In experiments on BaMgF4 (Cmc21), the optical gap is 9.5 eV (absorption onset from transmission and excitation spectra). Calculations on BaMgF4 (space group Cmc21) with HSE yield a calculated smallest direct gap of 9.330 eV. With GLLB-SC, we obtain for monoclinic Be1 Hg1 S2 Se2 Zn2 (space group P2) (+1.5% [001]/[010] shear strain) a calculated smallest direct gap of 2.081 eV. When unstrained Ge (4-layer polytype, P63/mmc) is measured, the highest zone-centre phonon is 299 cm⁻¹ (powder, Raman). Calculations on hexagonal-diamond germanium (-2% strain applied along the [1-100] axis) with Tersoff (force field) (remark: without LO-TO splitting) yield a highest zone-center phonon of 342 cm⁻¹. With r²SCAN, we obtain for YAl2 (space group P6/mmm) a mean Fermi velocity of 6.581 10⁵ m/s. With HSE, we obtain for rhombohedral Ag6 Se6 Te1 (space group R-3m) a density of states within about 0.4 eV of the Fermi level of 0.315 states/eV per atom. With PBEsol+DMFT, we obtain for trigonal Re1 Se1 Te3 Ti1 (space group P3m1) (in the TiZrSeTe3 lattice) a largest lasting moment of a d shell in the paramagnet of 0.153 μB, a largest instantaneous moment of a d shell of 1.521 μB and a mass enhancement of the quasiparticles of 1.056. With BEEF-vdW, we obtain for SrCa2Ag2Zn (space group C2/m) (remark: doubtful: it includes the strain energy of another functional's geometry) an energy of mixing from Ca3Ag2Zn and Sr3Ag2Zn in the Cmmm structure of 12.65 meV/atom. Calculations on cubic Ag4 Mg1 Sc1 (space group F-43m) with PET-OMat-S (machine-learned potential) yield a shear modulus (Hill average) of 27.74 GPa, a Young's modulus (Hill average) of 73.97 GPa, an elastic constant C11 of 100.2 GPa, an elastic constant C12 of 60.89 GPa, an elastic constant C44 of 34.97 GPa and a highest zone-centre vibration of the computed cell of 247.9 cm⁻¹. Calculations on orthorhombic magnesium germanium arsenide (space group Pna21) with GGA-PBEsol yield a volume of 25 Å³ per atom. With PBEsol+DMFT, we obtain for cubic Co4 Fe1 Mn3 (space group Im-3m) a largest lasting moment of a d shell in the paramagnet of 3.284 μB and a largest instantaneous moment of a d shell of 3.503 μB. Calculations on tetragonal Bi1 Cs1 F4 Fr2 H2 (space group I4/mmm) with HSE (remark: without LO-TO splitting) yield a highest zone-center phonon of 1238 cm⁻¹. In the lab, unstrained CuNbO3 (C2/m) shows a smallest direct gap of 2.09 eV (powder, diffuse reflectance). Calculations on CuNbO3 (space group C2/m) (+2.4% biaxial strain in the (001) plane) with BLYP yield a calculated smallest direct gap of 1.115 eV. Calculations on Au2HgSnSeTe3 (space group Cm) with PET-OMAD-S (machine-learned potential) yield a formation energy of -0.1 eV per atom. Calculations on orthorhombic Hf3 Mg3 Ni1 Pd5 (space group Cmm2) with SevenNet-l3i5 (machine-learned potential) yield a formation energy of -0.7 eV per atom. With HSE, we obtain for hexagonal Ag2 Au3 Sr1 (space group P6/mmm) a calculated band gap of 0.0 eV. Calculations on cubic Co1 Mn1 Si1 Zr1 (space group F-43m) with HISS yield a calculated band gap of 1.9 eV. Calculations on tetragonal Mn1 N1 Zn3 (space group P4/mmm) with HSE yield a magnetic moment of 0.8 μB per atom. Calculations on trigonal Al1 Ga2 P1 Sb2 (space group P3m1) (-0.75% strain applied along the [1-100] axis) with PET-OMat-S (machine-learned potential) yield an energy relative to the unstrained cell of 0.353 meV/atom and a uniaxial stress, positive in tension of -0.576 GPa. With GGA-PBEsol, we obtain for orthorhombic Mo1 Nb2 Ta4 (space group Cmmm) a bulk modulus of 203 GPa. Calculations on monoclinic Ag1 Ga1 O8 Te2 (space group C2/m) (in the AgInTe2O8 lattice) with GGA-PBEsol yield a lowest optical phonon at the zone centre (negative if imaginary) of 37.42 cm⁻¹. With GGA-PBEsol, we obtain for rhombohedral Al2 Ga2 P3 Sb1 (space group R3m) (+6.75% [0001]/[1-100] shear strain) (remark: doubtful: differences from other cells or methods may come from unequal k-meshes, smearings or other settings; without LO-TO splitting) a highest zone-center phonon of 432 cm⁻¹. With MS0, we obtain for BaTeWO6 (space group P3) a formation energy of -2.2 eV per atom. Calculations on tetragonal Al1 Ca1 Mg1 Zn2 (space group I-4m2) (-0.75% equibiaxial strain in (001)) with SOGGA yield a volume of 20 Å³ per atom. With r²SCAN, we obtain for Fr3CsBr4Cl4 (space group Amm2) a lowest optical phonon at the zone centre (negative if imaginary) of 18.33 cm⁻¹. With r²SCAN, we obtain for rhombohedral As1 In4 N2 P1 (space group R3m) a density of states within about 0.2 eV of the Fermi level of 0.102 states/eV per atom. Calculations on monoclinic Al1 As1 B3 N3 (space group Cm) with AM05 (remark: doubtful: it includes the strain energy of another functional's geometry) yield a formation energy of -0.5 eV per atom. With r²SCAN, we obtain for hexagonal Al1 Ni1 P1 (space group P63/mmc) a formation energy of -0.3 eV per atom. With GGA-PBEsol, we obtain for trigonal ordered GaP0.5As0.5 (space group P3m1) a volume of 21 Å³ per atom. With r²SCAN, we obtain for rhombohedral potassium trichloride (space group R-3m) a calculated band gap of 2.8 eV. Calculations on rhombohedral Al1 B2 Ga1 O7 Sr1 (space group R3) with r²SCAN0 yield a volume of 14 Å³ per atom. Calculations on monoclinic Br5 I1 Mg1 Th1 (space group Cm) with r²SCAN+rVV10 (remark: doubtful: it includes the strain energy of another functional's geometry) yield an energy of mixing from MgThI6 and MgThBr6 in the P-31m structure of 3.339 meV/atom. With r²SCAN+SOC, we obtain for YScAg4 (space group C2/m) a formation energy of -0.3 eV per atom.